DFT results

formula & space group & method & volume [Å³ per atom] & observed \\
\hline
bismuth tantalate & C2/c & r²SCAN & 14 & BiTaO4 (Pnna): volume 13.72 Å³/atom (diffraction) \\
RhLiCs$_2$Cl$_6$ & P-3m1 & r2SCAN+rVV10 & 26 & - \\
KGd4N4F & I4/m & r²SCAN & 16 & - \\
lithium aluminum selenide & I-42d & r2SCANh & 23 & - \\